Calculated properties

We ran DD-RSH-CAM on a neutral missing rubidium atom (V_Rb) (12-fold site) in Rb5NaO2Te [P4/mmm] (calculated in a cell of 36 atoms) (remark: doubtful) and found that its calculated widest gap near the Fermi level is 2.013 eV, its calculated gap between filled and empty levels is 2.013 eV and its net spin moment of the cell is 1 μB.
We ran HSE06 hybrid DFT on a neutral missing phosphorus atom (V_P) (site 1 of 4) in ordered AlP0.625Sb0.375 [Amm2] (calculated in a cell of 32 atoms) and found that its calculated widest gap near the Fermi level is 0.425 eV, its calculated gap between filled and empty levels is 0.425 eV, its net spin moment of the cell is 1 μB and its largest spin moment on one atom is 0.080 μB.
When undoped CuGeO3 (Pmma) is measured, the optical gap is 3.5 eV (roughly, at an unstated temperature, from the absorption edge). When Co substituting for Cu in orthorhombic CuGeO3 [Pmma] (1 in 6) is calculated with HISS (remark: not the ground state), the calculated widest gap near the Fermi level is 3.928 eV, the calculated gap between filled and empty levels is 3.928 eV, the net spin moment of the cell is 8 μB and the largest spin moment on one atom is 2.680 μB.
We ran DD-RSH-CAM on Rb2AgCl7 [C2/m] (remark: doubtful) and found that its calculated widest gap near the Fermi level is 2.880 eV.
When a neutral missing phosphorus atom (V_P) (site 3 of 6) in In5GaP6 [Cm] (calculated in a cell of 36 atoms) is calculated with r2SCAN meta-GGA, the calculated widest gap near the Fermi level is 0.843 eV and the calculated gap between filled and empty levels is 0.000 eV.
When a neutral Ge vacancy in AgRhGeS4 [Imma] (28-atom cell) is calculated with DFT (PBEsol) (remark: doubtful: the moment doesn't fit the electron count, so bands are partly filled on this k-mesh), the calculated widest gap near the Fermi level is 0.380 eV and the calculated gap between filled and empty levels is 0.000 eV.
Experiment gives MgZn3O4 (alloy, P63mc) a band gap of 3.83 eV (film, optical absorption). When MgZn3O4 [Cc] is calculated with HSE06 hybrid DFT, the calculated widest gap near the Fermi level is 3.115 eV and the calculated gap between filled and empty levels is 3.115 eV.
When the neutral selenium self-interstitial (Se_i) in ordered BiSbSe1.5Te1.5 [C2/m] (calculated in a cell of 30 atoms) is calculated with r2SCAN+rVV10, the calculated widest gap near the Fermi level is 0.438 eV and the calculated gap between filled and empty levels is 0.438 eV.
When calcium incorporated on the sodium sublattice (Ca_Na) in sodium yttrium pyrophosphate [P2_1] (1 of 4 replaced) is calculated with HSE06 hybrid DFT, the calculated widest gap near the Fermi level is 6.826 eV and the calculated gap between filled and empty levels is 0.000 eV.
When a neutral N vacancy (site 3 of 3) in PbN3Cl [P21/m] (40-atom cell) is calculated with r2SCAN+rVV10, the calculated widest gap near the Fermi level is 2.483 eV and the calculated gap between filled and empty levels is 0.393 eV.
We ran DFT (PBEsol) on In substituting for Si (site 3 of 4) in HfSi2C3 [P3m1] (1 in 16) and found that its calculated widest gap near the Fermi level is 0.587 eV and its calculated gap between filled and empty levels is 0.000 eV.
When zinc incorporated on the cadmium sublattice (Zn_Cd) (site 1 of 7) in Cd7S6Se [R3m] (1 of 21 replaced) is calculated with r2SCANh, the calculated widest gap near the Fermi level is 1.779 eV and the calculated gap between filled and empty levels is 1.779 eV.
When IrPTe [Pca2_1] is calculated with B3PW91, the calculated widest gap near the Fermi level is 1.832 eV and the calculated gap between filled and empty levels is 1.832 eV.
We ran HSE06+D3(BJ) on Li3HTeO4 [P21/m] and found that its calculated widest gap near the Fermi level is 5.023 eV and its calculated gap between filled and empty levels is 5.023 eV.
In experiments on undoped ScVO4 (I41/amd), the optical gap is 3.49 eV (77 K, lowest band of the luminescence excitation spectrum). When lanthanum incorporated on the vanadium sublattice (La_V) in zircon scandium vanadate (25% La substitution) is calculated with RS-DDH, the calculated widest gap near the Fermi level is 3.171 eV, the calculated gap between filled and empty levels is 3.171 eV, the net spin moment of the cell is 2 μB and the largest spin moment on one atom is 0.869 μB.
Experimentally, undoped LaAlO3 (perovskite, R-3c) has a band gap of 5.6 eV. We ran r2SCAN meta-GGA on bromine incorporated on the oxygen sublattice (Br_O) in rhombohedral lanthanum aluminate [R-3c] (1 of 24 replaced) and found that its calculated widest gap near the Fermi level is 3.203 eV and its calculated gap between filled and empty levels is 0.000 eV.
When YGe2TaO8 [I-4m2] is calculated with HSE06 hybrid DFT, the calculated widest gap near the Fermi level is 5.369 eV and the calculated gap between filled and empty levels is 5.369 eV.
We ran GW (G₀W₀@r2SCAN) on germanium incorporated on the lead sublattice (Ge_Pb) (6-fold site) in lead sesquioxide [R-3] (1 of 16 replaced) and found that its calculated widest gap near the Fermi level is 2.075 eV and its calculated gap between filled and empty levels is 2.075 eV.
When ordered Cd0.8Zn0.2Se0.2Te0.8 [Cm] is calculated with GW (G₀W₀@r2SCAN), the calculated widest gap near the Fermi level is 1.435 eV and the calculated gap between filled and empty levels is 1.435 eV.
We ran r2SCAN meta-GGA on gallium incorporated on the zinc sublattice (Ga_Zn) (site 2 of 2) in Zn3MoN4 [Pmn2_1] (1 of 12 replaced) and found that its calculated widest gap near the Fermi level is 2.245 eV and its calculated gap between filled and empty levels is 0.000 eV.
When a neutral missing oxygen atom (V_O) (next to 1 Sc) in La3ScO6 [R-3] (calculated in a cell of 40 atoms) is calculated with DD-RSH-CAM, the calculated widest gap near the Fermi level is 4.274 eV and the calculated gap between filled and empty levels is 2.399 eV.
We ran HSE06 hybrid DFT on bismuth incorporated on the tellurium sublattice (Bi_Te) (next to 6 Li and 3 Na) in NaLiTe [P-62m] (1 of 9 replaced) and found that its calculated widest gap near the Fermi level is 1.845 eV, its net spin moment of the cell is 1 μB and its largest spin moment on one atom is 0.305 μB.
We ran HSE06 hybrid DFT on LiBaSb [P6_3/mmc] and found that its calculated widest gap near the Fermi level is 1.152 eV and its calculated gap between filled and empty levels is 1.152 eV.
We ran HSE06+D3(BJ) on SnPt3Se8 [C2/m] and found that its calculated widest gap near the Fermi level is 0.386 eV and its calculated gap between filled and empty levels is 0.386 eV.
When a neutral missing zinc atom (V_Zn) in ZnInGeN3 [P2_1] (calculated in a cell of 36 atoms) is calculated with DFT (PBEsol), the calculated widest gap near the Fermi level is 0.649 eV and the calculated gap between filled and empty levels is 0.000 eV.
We ran HSE06 hybrid DFT on phosphorus incorporated on the nitrogen sublattice (P_N) in LaCN2F [Cmcm] (1 of 20 replaced) and found that its calculated widest gap near the Fermi level is 3.386 eV and its calculated gap between filled and empty levels is 3.386 eV.
Experiment gives undoped CuInS2 (chalcopyrite, I-42d) a band gap of 1.53 eV (single crystal, 300 K, spectroscopic ellipsometry). When Al substituting for In in CuAu-ordered CuInS2 [P-4m2] (1 in 8) is calculated with r2SCAN+D3(BJ), the calculated widest gap near the Fermi level is 0.520 eV and the calculated gap between filled and empty levels is 0.520 eV.
We ran HSE06 hybrid DFT on a neutral Rb-on-K antisite in KNbO4Rb2 [I-42m, #121] (cell size N_atoms = 32) and found that its calculated widest gap near the Fermi level is 4.720 eV and its calculated gap between filled and empty levels is 4.720 eV.
When Zn substituting for In (site 2 of 4) in In7P5As2 [I-4m2] (1 in 14) is calculated with MVS (remark: doubtful), the calculated widest gap near the Fermi level is 1.598 eV.
As measured, undoped Cu2ZnGeS4 (Pmn21) has a band gap of 2.02 eV (300 K, polarized absorption). We ran DFT (PBEsol) on selenium incorporated on the sulfur sublattice (Se_S) (site 2 of 3) in wurtzite-stannite copper zinc germanium sulfide [Pmn2_1] (1 of 16 replaced) and found that its calculated widest gap near the Fermi level is 0.447 eV and its calculated gap between filled and empty levels is 0.447 eV.
Measurements on Bi2OS2 (P4/nmm) find an optical gap of 0.99 eV (from a Tauc plot that assumes a direct transition, at an unstated temperature, by diffuse reflectance, on a powder). We ran optB88-vdW on Bi2OS2 [Ibam] and found that its calculated widest gap near the Fermi level is 1.329 eV and its calculated gap between filled and empty levels is 1.329 eV.
When ytterbium oxybromide [P4/nmm] is calculated with HSE06+D3(BJ) (remark: doubtful; 4f levels left out), the calculated widest gap near the Fermi level is 5.542 eV.